Formula; Symmetry; System; experiment; Theory; Atomic volume [Å3/atom]
K2PbF2Cl2; I4/mmm; -; -; r²SCAN; 26.5
In3AlAs2Sb2; P3m1; -; -; GGA-PBEsol; 29.9
ordered In0.75Ga0.25As; Pmm2; -; -; GGA-PBEsol; 26.7
CuAl; Pm-3m; -; CuAl (C2/m): volume 14.03 Å³/atom (diffraction); LDA; 12.6
cubic mercury telluride; F-43m; uniaxial [111] strain of +1%; unstrained HgTe (F-43m): volume 34.01 Å³/atom (diffraction); rev-vdW-DF2; 37.2
Sn3BiSbSe6; P312; -; -; LDA; 27.6
palladium dioxide; R-3m; -; -; optPBE-vdW; 12.2
dicalcium cuprate; Immm; under biaxial strain of +2% in the (100) plane; unstrained Ca2CuO3 (Immm): volume 12.56 Å³/atom (diffraction); vdW-DF-cx; 12.8
Cd2Al2S2Se3; P-3m1; -; -; PBEsol+D3(BJ); 22.1
BaMg2O3; Immm; -; -; GGA-PBEsol; 13.1
MoMn2Al; Fm-3m; under biaxial strain of -4.5% in the (001) plane; -; GGA-PBEsol; 11.8
NaLuO2; P6_3/mmc; -; -; r²SCAN; 13.2
CaZnGa; P6_3/mmc; at p = 0.5 GPa; -; GGA-PBEsol; 20.3
SrRu2GeAs; I4mm; under biaxial strain of +2% in the (001) plane; -; HSE; 19.4
Cu2SiS3; Imm2; under biaxial strain of -0.75% in the (010) plane; -; GGA-PBEsol; 16.9
In2SSe2; I4_1md; -; -; r2SCAN+rVV10; 32.9